{"formula": "cubic AsIn4P3", "sg": "P-43m, no. 215", "case": "Al_i, ordered alloy", "xc": "HSE06", "remark": "a lower state may be missing; this method missed its lab check on levels", "ZPL position for hole capture by a center of charge +2 [eV]": 0.70}
{"formula": "F-doped silicon oxide (SiOF) with 7 at.% F (amorphous Si36F8O68 model)", "case": "one HCl molecule, most stable location in one simulation box, center-to-nearest-atom distance in undisturbed glass: 3.09 Å, shortest contact: H···O 2.14 Å", "xc": "rev-vdW-DF2 on r2SCAN+rVV10 geometries", "remark": "not checked against measurements; the glass is a bond-switching model", "energy of solution from the gas phase (negative if energetically favourable) [eV]": -0.33}
{"formula": "180° DW on (100) in o-Hf0.5Zr0.5O2 (Pca21)", "case": "with the tetragonal pattern kept and the polar layers shifted by half a cell, cations ordered in planes that alternate along c", "xc": "LDA on r2SCAN+rVV10 geometries", "remark": "not checked against measurements", "σ_DW [mJ/m²]": 476.7, "rigid-wall hopping barrier for one step, O staying in its cation tetrahedron [mJ/m²]": 15.1}
{"formula": "Hf-N bond-breaking reaction in wet etching of an oxidized hafnium nitride surface (modeled as the cluster Hf(OH)3-NH2) by aqueous OH⁻", "case": "explicit solvation by 3 extra waters, 1 molar etchant, hydrolytic mechanism", "xc": "DLPNO-CCSD(T)/CBS//B3LYP-D4 plus ωB97M-V/SMD solvation", "remark": "this method missed its lab check; the metal has fewer neighbors than in many solids, so may react far more easily than its film; the metal may hold too few waters; ωB97M-V's barriers on metals are below measured ones", "ΔG‡ at 25 °C (maximum rise in G from the reactants or any prior minimum) [kJ/mol]": 50.1, "common logarithm of the transition-state theory (TST) rate per bond per second in 1 molar etchant at 25 °C": 4.0}
{"formula": "decomposition of surface-bound RuO2 to surface-bound RuO and O on Ru(0001) with 3.9 coadsorbed C atoms per nm²", "case": "in-plane cell area 1.02 nm²", "xc": "rev-vdW-DF2", "remark": "this method missed its lab check on clean surfaces' barriers; the search may have missed a lower arrangement of the layer", "reaction barrier measured from the adsorbed reactant [eV]": 0.36}
{"formula": "monoclinic HfO2", "sg": "P21/c, no. 14", "case": "Li_i, total magnetic moment 1 μB for q = 0 and 0 μB for q = -1", "xc": "HSE06", "remark": "one charge is never the lowest (negative U); such energies were too low in their lab check", "vertical absorption energy for exciting an electron from the defect at charge -1 to the conduction band [eV]": 1.18}
{"formula": "Si(100)-(2×1):H,OH with one of each on every dimer and all OH along the same edge of the row", "case": "C atom (in C12H33HfN4; bonded to 2 H, N and C; C-N 1.48 Å, C-C 1.51 Å) of reacted Hf(NEtMe)4 (turned into C12H33HfN4 (with H from the slab, on O)), at a coverage of 0.42/nm²", "xc": "r2SCAN+rVV10", "remark": "other products may be lower", "length of the C–H bond [Å]": 1.09, "vertical distance above the highest heavy atom of the adsorbate-free surface [Å]": 2.6}
{"formula": "α-cristobalite SiO2(101) with 4.9 single silanols per nm²", "case": "recoil ejection of H from the surface, kick along the outward normal to the H atom, which has 1 H-O bond to the surface and is outermost, 1.63 nm² cell at 0 K, one trajectory after a recoil of 7.426 eV", "xc": "r2SCAN molecular dynamics", "force on H at 1.46 fs (positive back toward the surface) [eV/Å]": 4.04, "force on H at 3.12 fs (positive back toward the surface) [eV/Å]": 5.49, "force on H at 5.22 fs (positive back toward the surface) [eV/Å]": 3.44, "force on H at 9.16 fs (positive back toward the surface) [eV/Å]": 0.95, "force on H at 14.97 fs (positive back toward the surface) [eV/Å]": 0.19}
{"formula": "low-density a-InGaZnO4 (ρ = 5.53 g/cm³)", "case": "O atom (bonded to 1 In, 1 Ga and 1 Zn; 2.79 Å from the defect) at an O vacancy holding one H (charge +1; as H on metal; the missing O was bonded to 3 In and 1 Ga; nearest metals Ga at 1.9 Å, In at 2.2 Å, In at 2.4 Å, In at 2.6 Å and Zn at 3.3 Å)", "xc": "HSE06 on r2SCAN geometries", "remark": "such values missed their lab check; a learned potential made the glass; includes a lasting rearrangement of the glass; the sign means little, as η is near 1", "¹⁷O quadrupole coupling constant (C_Q) [MHz]": -5.09}
{"formula": "O vacancy near the amorphous ZrO2/amorphous Al2O3 interface", "case": "5.7 Å from interface 1 in a-ZrO2, coordinated by 3 Zr", "xc": "HSE06", "remark": "one site in one model; the glass itself may hold the carrier; a lower structure may be missing; this method missed its lab check", "(+2/+1) charge transition level above the VBM of amorphous ZrO2 [eV]": 4.23, "E_CBM(a-ZrO2) − ε(+2/+1) [eV]": 0.84, "(+2/+1) charge transition level above the VBM of amorphous Al2O3 [eV]": 4.25, "E_CBM(a-Al2O3) − ε(+2/+1) [eV]": 1.19}
{"formula": "amorphous multicomponent oxide with In, Ga and Zn cations in a mole ratio of 1:2:1", "case": "Ga atom (bonded to 5 O; to 4 O without the defect; 3.86 Å from the defect) at an O vacancy holding one H (charge +1; as H on metal; the missing O was bonded to 3 Ga; nearest metals Ga at 1.7 Å, Ga at 2.7 Å, Zn at 3.2 Å, Ga at 3.3 Å and Zn at 3.5 Å)", "xc": "r2SCAN", "remark": "not checked against measurements; a learned potential made the glass; without the cell's charged background, about 0.2 eV higher per unit of positive charge; with the core hole its sign may differ", "ΔE_B(Ga 1s, initial state) with respect to the pristine-film Ga average [eV]": -0.49, "Ga 1s BE shift (initial state only, same atom, defective minus pristine) [eV]": -0.21}
{"formula": "B2 ScAg", "sg": "Pm-3m", "xc": "RPBE", "lattice parameter a [Å]": 3.4789, "experiment": "a = 3.412 Å (experimental lattice constant quoted from earlier work)"}